First-principles data

monoclinic Ni2P3O10 (No. 11)
functional: PBE+U
cell volume per atom: 11.7 Å^3/atom

AgAu2Sn (Pmm2), +2.4% uniaxial strain along [010]
functional: PBEsol
cell volume per atom: 18.4 Å^3/atom

orthorhombic WTi (No. 65), under biaxial strain of +1% in the (010) plane
functional: PBE
cell volume per atom: 16.3 Å^3/atom

tetragonal HgCdSe2 (No. 115), under biaxial strain of -3% in the (001) plane
functional: Stillinger-Weber (force field)
cell volume per atom: 27.1 Å^3/atom

monoclinic Ti3HfGe2Si6 (No. 3), under biaxial strain of +0.75% in the (001) plane
functional: PBE
cell volume per atom: 15.4 Å^3/atom

trigonal VNb2CsO8 (No. 147)
functional: PBE+U
cell volume per atom: 20.1 Å^3/atom

monoclinic NiPtZr2Si4 (No. 6), under biaxial strain of +2% in the (001) plane
functional: PBE
cell volume per atom: 15.6 Å^3/atom

Ba3HfTi2O9 (Pmm2)
functional: r2SCAN
cell volume per atom: 13.5 Å^3/atom

orthorhombic FeAs2S4 (No. 62), under an applied pressure of 3 GPa
functional: PET-OMAD-S (machine-learned potential)
cell volume per atom: 16.4 Å^3/atom

ZrTiSe4 (P2/m), -1.5% biaxial strain in the (100) plane
functional: r2SCAN+D3(BJ)
cell volume per atom: 23.1 Å^3/atom
experimental value: unstrained ZrTiSe4 (P2/m): volume = 23.13 Å³/atom (diffraction)

Sr2AsH (P4/mmm)
functional: LDA
cell volume per atom: 24.9 Å^3/atom

LiScCoH5 (P4/nmm)
functional: PBE
cell volume per atom: 8.4 Å^3/atom

anatase (TiO2)
functional: PET-OMat-S+D3(BJ) (machine-learned potential)
cell volume per atom: 11.5 Å^3/atom
experimental value: volume = 11.36 Å³/atom (diffraction)

monoclinic MoNbO4 (No. 12), under biaxial strain of +2.4% in the (010) plane
functional: PBEsol
cell volume per atom: 11.6 Å^3/atom

hexagonal Sn3C2Ge (No. 186), under biaxial strain of -0.75% in the (0001) plane
functional: PBEsol
cell volume per atom: 19.3 Å^3/atom

orthorhombic PbAu2P2 (No. 63)
functional: vdW-DF-cx
cell volume per atom: 21.1 Å^3/atom
experimental value: volume = 20.64 Å³/atom (diffraction)

gray As (R-3m), at 2 GPa, started as C2/m
functional: optB88-vdW
cell volume per atom: 22.8 Å^3/atom
experimental value: As (R-3m) at ambient pressure: volume = 21.52 Å³/atom (299 K, diffraction)

cubic perovskite NbKO3
functional: PBEsol
cell volume per atom: 12.7 Å^3/atom
experimental value: NbKO3 (P4mm): volume = 12.98 Å³/atom (diffraction)

monoclinic In4GeO8 (No. 12)
functional: PBEsol
cell volume per atom: 13.3 Å^3/atom

rhombohedral AuNaC2N2 (No. 148), under biaxial strain of -0.5% in the (0001) plane
functional: r2SCAN
cell volume per atom: 17.1 Å^3/atom

trigonal TaSiC2 (No. 156), under biaxial strain of +1% in the (0001) plane
functional: PBE
cell volume per atom: 12.6 Å^3/atom

tetragonal MoHfC2O8 (No. 119), under an applied pressure of 1.5 GPa
functional: PET-OMAD-S (machine-learned potential)
cell volume per atom: 9.0 Å^3/atom

monoclinic ZnCu7 (No. 10), under biaxial strain of +1.6% in the (001) plane
functional: PBE
cell volume per atom: 12.5 Å^3/atom

trigonal GaInCu2O4 (No. 164)
functional: LDA
cell volume per atom: 11.9 Å^3/atom

triclinic ZrHf2Ge3N8 (No. 1)
functional: MACE-MPA-0 (machine-learned potential)
cell volume per atom: 12.7 Å^3/atom

hexagonal IrLi (No. 187)
functional: PBE
cell volume per atom: 13.5 Å^3/atom
experimental value: volume = 13.36 Å³/atom (diffraction)

rhombohedral GaInS3 (No. 161), under biaxial strain of +1.5% in the (0001) plane
functional: PBEsol
cell volume per atom: 20.2 Å^3/atom

rhombohedral Bi (R-3m)
functional: PBE
cell volume per atom: 36.8 Å^3/atom
experimental value: volume = 35.07 Å³/atom (78 K, diffraction)

monoclinic Al2In4P5Sb (No. 6), -4.5% axial strain in the [001] direction
functional: PBE+D3(BJ)
cell volume per atom: 24.5 Å^3/atom

cubic perovskite NbSrO3
functional: r2SCAN
cell volume per atom: 13.2 Å^3/atom
experimental value: NbSrO3 (Pnma): volume = 13.07 Å³/atom (diffraction)

triclinic Ge6STe5 (No. 1), under biaxial strain of +1% in the (001) plane
functional: PBEsol
cell volume per atom: 25.4 Å^3/atom

K2PdC2 (P-3m1), -2.25% biaxial strain in the (10-10) plane
functional: PBE
cell volume per atom: 24.3 Å^3/atom